optB86b-vdW gives Ti2O (space group Pnnm) (on the lattice of Zr2O) a density of states within about 0.2 eV of the Fermi energy of 0.664 states/eV per atom.
WC gives Hf3Sn (space group Pm-3n) a density of states within about 0.2 eV of the Fermi energy of 1.245 states/eV per atom.
DFT (PBEsol) predicts that Ag1 Ca2 Cd1 (space group Fm3̄m) (lattice fixed to that of Ca₂AgIn) has a density of states within about 0.2 eV of the Fermi energy of 0.803 states/eV per atom, an average Fermi velocity of 5.741 10⁵ m/s, a directionally averaged bare plasma frequency of 5.831 eV and a bulk resistivity × MFP, directional mean of 10.69 10⁻¹⁶ Ω m².
DFT (PBEsol) gives Mn6N (space group P-31m) (+1.6% biaxial strain in the (0001) plane) a density of states within about 0.2 eV of the Fermi energy of 1.077 states/eV per atom, an E(ε) − E(0) of 8.194 meV/atom and a half-trace of the in-plane stress tensor (compression negative) of 8.123 GPa.
DFT (PBEsol) gives Cu1 Ir3 (space group Cmmm) (+2.4% strain along [100], no Poisson relaxation) a density of states within about 0.2 eV of the Fermi energy of 1.580 states/eV per atom, an average Fermi velocity of 3.037 10⁵ m/s, an E(ε) − E(0) of 11.78 meV/atom and a uniaxial stress (+ tensile, − compressive) of 11.06 GPa.
v2-sregTM predicts that Cu1 Ga3 Rh2 Sc3 (space group P6̄2m) has a density of states within about 0.2 eV of the Fermi energy of 0.619 states/eV per atom.
DFT (PBEsol) gives As1 Ba1 Ge1 Rh2 (space group I4mm) ((001) plane strained biaxially by +1.5%) a density of states within about 0.2 eV of the Fermi energy of 0.519 states/eV per atom, an E(ε) − E(0) of 4.543 meV/atom and a half-trace of the in-plane stress tensor (compression negative) of 2.272 GPa.
HSE06 hybrid DFT gives Ag1 Cu1 Sn1 (space group P6̄m2) a density of states within about 0.2 eV of the Fermi energy of 0.225 states/eV per atom, an average Fermi velocity of 11.03 10⁵ m/s, a second-order elastic constant C11 of 120.9 GPa, a second-order elastic constant C12 of 82.69 GPa, a second-order elastic constant C13 of 44.93 GPa and a second-order elastic constant C33 of 110.0 GPa.
As measured, Mn3Pt (Pm-3m) has an ordered moment of 3 μB (for Mn, give or take 0.3, at 77 K, by neutron diffraction, on a powder). AM05 gives Mn3Pt (space group Pm-3m) (+3% biaxial strain in the (110) plane, other dimensions held) a density of states within about 0.2 eV of the Fermi energy of 1.335 states/eV per atom, an average Fermi velocity of 3.251 10⁵ m/s, a spin polarization near EF of 15.97 % and a largest on-site spin moment of 0.662 μ_B.
DFT-LDA gives Al3 Mo2 (space group Fdd2) (lattice fixed to that of Nb₂Al₃) a density of states within about 0.2 eV of the Fermi energy of 0.780 states/eV per atom.
HSE06 hybrid DFT gives B19 WIr ((010) biaxial strain, ε∥ = -2.25%, ε⊥ = 0) a density of states within about 0.2 eV of the Fermi energy of 0.443 states/eV per atom, an average Fermi velocity of 6.875 10⁵ m/s, an E(ε) − E(0) of 45.70 meV/atom and a half-trace of the in-plane stress tensor (compression negative) of -23.46 GPa.
Experiment gives unstrained Au (Fm-3m) a plasma energy of 9 eV, a plasma energy of 9.01 eV (unscreened Drude value) and a plasma energy of 9.03 eV (by Drude fit to optical constants). r2SCAN meta-GGA predicts that gold (+1.5% [111] uniaxial strain) has a density of states within about 0.2 eV of the Fermi energy of 0.271 states/eV per atom, an average Fermi velocity of 14.25 10⁵ m/s, a directionally averaged bare plasma frequency of 9.163 eV, a basal-plane Drude plasma energy ħω_p of 9.189 eV, an ωp ∥ c of 9.109 eV and a bulk resistivity × MFP, directional mean of 8.491 10⁻¹⁶ Ω m².
r2SCAN+rVV10 gives N2 Te1 Zr2 (space group P6₃/mmc) ((0001) plane strained biaxially by -2%) a density of states within about 0.2 eV of the Fermi energy of 0.102 states/eV per atom, an E(ε) − E(0) of 13.30 meV/atom and a half-trace of the in-plane stress tensor (compression negative) of -6.621 GPa.
DFT (PBEsol) predicts that C3 Ta4 Zr2 (space group P31m) (lattice fixed to that of Ta₄Nb₂C₃) has a density of states within about 0.2 eV of the Fermi energy of 0.690 states/eV per atom.
HSE06 hybrid DFT predicts that α-VIr (+2.4% strain along [010], no Poisson relaxation) has a density of states within about 0.2 eV of the Fermi energy of 0.153 states/eV per atom, an average Fermi velocity of 5.086 10⁵ m/s, an E(ε) − E(0) of 11.86 meV/atom and a uniaxial stress (+ tensile, − compressive) of 11.49 GPa.
HSE06 hybrid DFT predicts that C2 Co1 Sc1 (space group Amm2) has a density of states within about 0.2 eV of the Fermi energy of 0.190 states/eV per atom, a G_VRH of 100.3 GPa, an E_VRH of 257.1 GPa, a ν_VRH of 0.282, a longitudinal wave velocity of the polycrystalline aggregate of 7.995 km s⁻¹ and an isotropic aggregate VS of 4.406 km s⁻¹.
HISS gives Ga1 Sb1 Ta6 (space group Pm3̄) a density of states within about 0.2 eV of the Fermi energy of 0.750 states/eV per atom.
r2SCAN meta-GGA predicts that Au1 Ga1 Mg1 Y1 (space group F4̄3m) (-1% [110] uniaxial strain) (remark: doubtful) has a density of states within about 0.2 eV of the Fermi energy of 0.316 states/eV per atom and an average Fermi velocity of 8.846 10⁵ m/s.
AM05 predicts that ordered Sn₀.₂₅Si₀.₂₅Ge₀.₅ (space group R3m) has a density of states within about 0.2 eV of the Fermi energy of 0.042 states/eV per atom.
HSEsol gives Rh2NiAl (space group P4/mmm) a density of states within about 0.2 eV of the Fermi energy of 0.514 states/eV per atom and an average Fermi velocity of 4.469 10⁵ m/s.
r2SCAN+rVV10 predicts that C1 Mg2 Sc6 (space group Fm3̄m) has a density of states within about 0.2 eV of the Fermi energy of 0.987 states/eV per atom.
vdW-DF-cx gives ZrRhPtAu (space group Pmmm) a density of states within about 0.2 eV of the Fermi energy of 0.130 states/eV per atom.
DFT (PBEsol) gives Al1 Ta1 (space group P6₃/mmc) a density of states within about 0.2 eV of the Fermi energy of 0.480 states/eV per atom, an average Fermi velocity of 5.932 10⁵ m/s, a directionally averaged bare plasma frequency of 5.435 eV, a basal-plane Drude plasma energy ħω_p of 6.172 eV, an ωp ∥ c of 3.526 eV and a bulk resistivity × MFP, directional mean of 10.91 10⁻¹⁶ Ω m².
rSCAN predicts that Au1 Nb6 Ni1 (space group Pm3̄) has a density of states within about 0.2 eV of the Fermi energy of 1.273 states/eV per atom.
DFT-LDA gives ZnPSe (space group Pmn21) (on the lattice of CoPSe) a density of states within about 0.2 eV of the Fermi energy of 0.320 states/eV per atom.
DFT-LDA gives Bi1 S2 Sc1 (space group C2/c) (-2.4% [010] uniaxial strain) a density of states within about 0.2 eV of the Fermi energy of 0.134 states/eV per atom and a uniaxial stress (+ tensile, − compressive) of -2.025 GPa.
MS-PBEl predicts that CoNiCuAl3 (space group P3m1) (-0.8% biaxial strain in the (11-20) plane) has a density of states within about 0.2 eV of the Fermi energy of 0.411 states/eV per atom.
HSE06 hybrid DFT gives Fe5 Ga1 (space group C2/m) (+2.4% [010] uniaxial strain) a density of states within about 0.2 eV of the Fermi energy of 0.374 states/eV per atom, a spin polarization near EF of -40.68 %, a largest on-site spin moment of 3.078 μ_B, an E(ε) − E(0) of 5.155 meV/atom and a uniaxial stress (+ tensile, − compressive) of 5.221 GPa.
DFT (PBEsol) gives Rh2CuInB (space group P4/mmm) a density of states within about 0.2 eV of the Fermi energy of 0.260 states/eV per atom, a G_VRH of 70.01 GPa, an E_VRH of 187.6 GPa, a second-order elastic constant C11 of 388.4 GPa, a second-order elastic constant C12 of 132.9 GPa and a second-order elastic constant C13 of 99.84 GPa.
MS-PBEl predicts that Pd1 Ru1 Ti4 (space group P4/mmm) (remark: doubtful: the average over energy may be far from the value at the Fermi level itself, and can even change the other way) has a density of states within about 0.2 eV of the Fermi energy of 0.676 states/eV per atom.
WC gives Cu1 Mg1 Ti1 Zn1 (space group F4̄3m) a density of states within about 0.2 eV of the Fermi energy of 0.523 states/eV per atom and an average Fermi velocity of 4.319 10⁵ m/s.
TPSS predicts that Ag1 La1 Mg1 Y1 (space group P4mm) has a density of states within about 0.2 eV of the Fermi energy of 1.055 states/eV per atom and an average Fermi velocity of 2.452 10⁵ m/s.